DFT results

| formula | space group | system | method | remark | result | measured |
|---|---|---|---|---|---|---|
| Ni2CoTeO6 | #146 | - | AM05+U | - | largest spin moment on one atom 2.743 μB | - |
| intermetallic CaGa5 | #216 | at p = 0.5 GPa | r²SCAN+D3(BJ) | - | density of states at the Fermi level 0.569 states/eV per atom | - |
| tungsten titanium nitride WTiN | #31 | - | DFT-PBEsol | - | density of states within about 0.2 eV of the Fermi level 0.494 states/eV per atom; Drude plasma energy (mean over directions) 4.644 eV; resistivity times mean free path, ρλ (mean over directions) 10.89 10⁻¹⁶ Ω m² | - |
| AuBO2 | #166 | - | PBE+U | doubtful | density of states within about 0.2 eV of the Fermi level 0.303 states/eV per atom | - |
| ordered Sn0.5Ge0.5 | #160 | - | DFT-PBE | - | density of states within about 0.2 eV of the Fermi level 0.149 states/eV per atom | - |
| LuZrTaV | Pmm2 | - | DFT-PBEsol | - | density 10.61 g/cm³; mean distance to the nearest neighbour 2.865 Å; lattice constant a 3.401 Å; lattice constant b 4.533 Å; lattice constant c 5.057 Å; mean distance from the Lu site to its 14 nearest neighbours 3.166 Å | - |
| indium gallium aluminum phosphide InGaAlP3 | #44 | - | MS2 | - | hole mass (harmonic mean over directions) 0.277 m_e | - |
| purple plague (Al2Au) | - | - | DFT-PBEsol | - | bulk modulus 115 GPa | - |
| TiSeTe | #156 | - | PBE+D3(BJ) | - | elastic constant C13 17.20 GPa; elastic constant C33 55.00 GPa; elastic constant C44 21.74 GPa; Poisson's ratio (Hill average) 0.222 | - |
| BaNCOCl | #11 | - | DFT-PBE | - | bulk modulus 29 GPa | - |
| strontium calcium molybdenum oxide Sr2CaMoO6 | #225 | at p = 4.5 GPa | HSE06@PBE | - | computed smallest direct gap 3.974 eV | Sr2CaMoO6 (P21/c) at ambient pressure: band gap 2.7 eV (powder, diffuse reflectance) |
| FeB-type TiSi | - | under uniaxial strain of +1.6% in the [010] direction | DFT (r2SCAN) | - | computed band gap 0.00 eV | unstrained TiSi (Pnma): band gap 0 eV (metallic, no gap) |
| AlGa2P2Sb | #44 | -2.25% equibiaxial strain in (001), other strain components zero | CHGNet 0.3.0 (machine-learned potential) | - | energy relative to the unstrained cell 11.66 meV/atom; mean in-plane stress, positive in tension -3.703 GPa | - |
| MoNbSe2Te2 | #187 | -2% equibiaxial strain in (0001) | optB88-vdW | - | density of states within about 0.2 eV of the Fermi level 0.646 states/eV per atom; energy relative to the unstrained cell 9.982 meV/atom; mean in-plane stress, positive in tension -3.288 GPa | - |
| bismuth iron oxide BiFeO3 | #161 | - | DFT-PBEsol | not the ground state; doubtful | spin polarisation near the Fermi level -64.03 % | - |
| lithium lanthanum titanium oxide Li2La2Ti3O10 | #139 | +2% equibiaxial strain in (110) | DFT-PBEsol | - | lattice constant a 3.851 Å; lattice constant c 26.77 Å; density 4.981 g/cm³; mean distance to the nearest neighbour 1.988 Å; shortest distance from Ti to its first shell of neighbours 1.783 Å; longest distance from Ti to its first shell of neighbours 1.969 Å | unstrained Li2La2Ti3O10 (I4/mmm): a = 3.83, c = 26.56 Å (powder X-ray diffraction) |
| intermetallic TiMo | #166 | - | DFT-PBE | - | volume 16.3 Å³/atom | - |
| copper selenide CuSe | - | sheet, same cell size and shape as FeSe | DFT (LDA) | - | computed band gap 0.00 eV | - |
| WSSe | - | sheet, +1% uniaxial strain along a shortest lattice vector | WC | - | ionization potential 5.43 eV | - |
| calcium copper vanadium oxide Ca2Cu2VO5 | #65 | - | DFT (r2SCAN) | - | largest spin moment on one atom 1.330 μB | - |
| titanium niobium molybdenum nitride Ti2Nb3MoN6 | #8 | - | WC | doubtful: it includes the strain energy of another functional's geometry | formation energy -1.51 eV/atom | - |
| hafnium sulfide HfS2 | - | sheet, biaxial in-plane strain ε = +0.75% | DFT-PBE | - | ionization potential 6.45 eV | - |
| TaNbCN | R3m | - | PET-MAD-S 1.6 (machine-learned potential) | - | volume 11.1 Å³/atom | - |
| Mn3CuAs2 | Pnma | - | DFT-PBE | - | magnetic moment 1.29 μB/atom | - |